Calculations on GaAl3O6 (space group Cm) with GGA-PBE yield a CBM effective mass of 0.35 mₑ.
With GGA-PBEsol, we obtain for delafossite PtCoO2 a cell parameter a of 2.807 Å, a c lattice constant of 17.73 Å, a density of 11.77 g/cc and a mean nearest-neighbour distance of 1.912 Å. As measured, it has a = 2.82, c = 17.8 Å (delafossite).